Cd incorporated on the Li sublattice (Cd_Li) (9-fold site) in hexagonal lithium phosphide (under +2% of biaxial strain in the (0001) plane, 1 in 54) was studied in PBE+D3(BJ), where its computed widest gap in the density of states around E_F equals 0.465 eV and its computed electronic gap between occupied and empty levels equals 0.000 eV.
The (001) face of clinoenstatite-type magnesium metagermanate (10.2 Å film) was studied in HSE06@PBE, where its computed bandgap equals 4.41 eV. Experimentally, bulk MgGeO3 (Pbca) has an optical gap of 5.68 eV (polycrystal, 295 K, diffuse reflectance).